DFT results

CdBH5 (space group C2/c), -1.5% biaxial strain in the (001) plane by GLLB-SC => hole conductivity effective mass (directional harmonic mean) 1.113 mₑ
AuPdTi (space group I4mm, #107), -3% uniaxial strain along [110] by r2SCAN => avg. transverse strain εT 0.862 %
Al4MoPt2 (space group R-3m, #166), on the lattice of CrPt2Al4 by r2SCAN => density of states within about 0.4 eV of the Fermi energy 0.608 states/eV per atom, Voigt–Reuss–Hill shear modulus 78.49 GPa, aggregate Young's modulus Y (VRH) 206.2 GPa, elastic stiffness c11 295.3 GPa, elastic stiffness c12 131.9 GPa, elastic stiffness c13 128.0 GPa
SbSeSi (space group P4/nmm, #129) by LDA (remark: doubtful: it includes the strain energy of another functional's geometry) => E_form 0.17 eV per atom
CoIr4Ru3 (space group Amm2, #38), -1.5% uniaxial strain along [100] by r2SCAN => longest Co bond length in the first coordination shell 2.708 Å, avg. transverse strain εT 0.446 %
BrCl5Cs2Ru (space group I4mm, #107), -1.5% uniaxial strain along [100] by PET-OMat-S (machine-learned potential) => volume 33.0 A^3/atom
AsS3Sb3 (space group R-3m, #166), +1.5% biaxial strain in the (0001) plane, other dimensions held by rev-vdW-DF2 => density of states within about 0.4 eV of the Fermi energy 0.118 states/eV per atom, ΔE vs. the undeformed cell 4.200 meV per atom, mean in-plane stress σ∥ (positive = tensile) 1.786 GPa
Lu2MoW (space group P4mm, #99), -1% biaxial strain in the (100) plane by optPBE-vdW => density of states within about 0.2 eV of the Fermi energy 0.803 states/eV per atom, Fermi-surface average of vF 3.460 10⁵ m/s
CsRbHgTe (space group P4222) by PBEsol => hole conductivity effective mass (directional harmonic mean) 0.694 mₑ, ΔE vs. F-43m order -4.030 meV per atom
MnPtTiTl (space group F-43m, #216) by r2SCAN (remark: doubtful) => density of states within about 0.2 eV of the Fermi energy 1.092 states/eV per atom, Fermi-surface average of vF 2.817 10⁵ m/s, near-EF spin polarization -59.06 %, largest on-site spin moment 3.712 μB
PtSe3SnTe3Zr (space group Cm, #8), +2.4% biaxial strain in the (100) plane by r²SCAN+D3(BJ) => density of states within about 0.4 eV of the Fermi energy 0.203 states/eV per atom, ΔE vs. the undeformed cell 10.37 meV per atom, mean in-plane stress σ∥ (positive = tensile) 2.547 GPa
AlAs2BiGa2 (space group P3m1, #156) by PBEsol (remark: without LO-TO splitting) => highest optical phonon frequency at Γ 348 cm-1
B2Ba2CuO6 (space group R-3m, #166) by PBEsol+SOC => density of states within about 0.4 eV of the Fermi energy 0.212 states/eV per atom, largest on-site spin moment 0.638 μB, maximum absolute m_orb over all atomic sites 0.093 μB
GaN4Sc2Y (space group Cm, #8) by r2SCAN => transverse sound velocity vt of the polycrystalline aggregate 4.323 km/s, elastic Debye temperature θD 626.4 K
hcp Ni, +1.5% uniaxial strain along [0001] by PBEsol => density of states within about 0.2 eV of the Fermi energy 1.960 states/eV per atom, Fermi-surface average of vF 2.194 10⁵ m/s, near-EF spin polarization -82.73 %, largest on-site spin moment 0.627 μB, ΔE vs. the undeformed cell 2.027 meV per atom, uniaxial stress (+ tensile, − compressive) 4.625 GPa [measured: unstrained Ni (Fm-3m): ordered moment = 0.62 μB (for Ni, neutron scattering)]
CdMnPdTi (space group Pmmm, #47), -0.75% biaxial strain in the (010) plane by PET-OMat-S (machine-learned potential) (remark: doubtful: it relaxed to a cell whose proportions differ from the given one's by over 8%) => ΔE vs. the undeformed cell 0.910 meV per atom, mean in-plane stress σ∥ (positive = tensile) -1.271 GPa
Co6Ni2Ru (space group Immm, #71) by r2SCAN (remark: doubtful: two programs disagree under PBEsol) => density of states within about 0.2 eV of the Fermi energy 0.995 states/eV per atom, near-EF spin polarization -69.11 %, largest on-site spin moment 1.976 μB
C3H5N3O8 (space group Cmc21, #36) by rVV10 => volume 10.0 A^3/atom [measured: volume = 10.48 Å³/atom (293 K, diffraction)]
Pt8Rh (space group I4/mmm, #139), -1.5% uniaxial strain along [001] by r2SCAN => density of states within about 0.2 eV of the Fermi energy 1.802 states/eV per atom, ΔE vs. the undeformed cell 1.433 meV per atom, uniaxial stress (+ tensile, − compressive) -2.205 GPa
HgMgTe4Zn2 (space group I-4, #82) by PBEsol => volume 30.7 A^3/atom
C12H12S4 (space group P21/c), at 6 GPa by TASK => electron effective mass m* 3.80 mₑ
AlC2V4Zn (space group P-6m2, #187), +3% uniaxial strain along [1-100] by HISS => calculated band gap 0.00 eV
Kr (space group P63/mmc, #194) by HSE06+BSE => binding energy E_bind of the lowest momentum-direct exciton 2.136 eV, optical gap (lowest bright exciton) 6.503 eV, n(589 nm) with excitonic effects 1.460 [measured: Kr (solid, Fm-3m): exciton binding energy = 1.5 eV (single crystal, n=1 Frenkel exciton), refractive index = 1.346 (at 546.1 nm, solid at the triple point)]
Ag3LaSi2Zn (space group Amm2, #38) by N12 (remark: doubtful: the k-mesh, or the interpolation on it, may be too coarse) => density of states within about 0.2 eV of the Fermi energy 0.335 states/eV per atom
Na2AuCoO4 (space group Pm) by r²SCANh => calculated band gap 3.17 eV
CoFe2Ni2Pd3 (space group R3m, #160), at 3 GPa by r2SCAN => net magnetic moment μ 1.28 μ_B/atom
FeGaO4 (space group P21/c) by r2SCAN (remark: not the ground state) => volumetric mass density 5.505 g/cm^3, mean distance to the closest neighbouring atom 1.841 Å, a-axis length 5.323 Å, b lattice parameter 4.431 Å, unit cell dimension c 5.300 Å, interaxial angle β in the conventional cell 113.8 degrees
Al2As5In3 (space group R3m, #160) by PBEsol => onset energy of strong light absorption (abs. coeff. 10/μm) 1.849 eV, optical reflectivity at a wavelength of 589 nm 41.84 %, real refractive index (589 nm) 4.367, extinction coefficient κ (λ = 589 nm) 1.110, real refractive index (193 nm) 1.010, extinction coefficient κ (λ = 193 nm) 2.409
Ag3AsO4 (space group R3c, #161), +1% uniaxial strain along [11-20], other dimensions held by r2SCAN => mean distance to the closest neighbouring atom 1.920 Å, shortest bond length from As to its first coordination sphere 1.697 Å, longest As bond length in the first coordination shell 1.718 Å
YNi2Zn (space group Pmma), +3.6% shear strain between [100] and [001] by PET-OMat-S (machine-learned potential) => ΔE vs. the undeformed cell 1.173 meV per atom, shear stress τ 0.668 GPa
BaBiFMg (space group P4/nmm, #129) by r2SCAN (remark: doubtful) => hole conductivity effective mass (directional harmonic mean) 0.393 mₑ
Fe6Ga2N (space group Fm-3m, #225) by r2SCAN => volumetric mass density 7.788 g/cm^3, mean distance to the closest neighbouring atom 2.105 Å, a-axis length 7.469 Å, mean distance between the Fe site and its first-shell neighbors 1.951 Å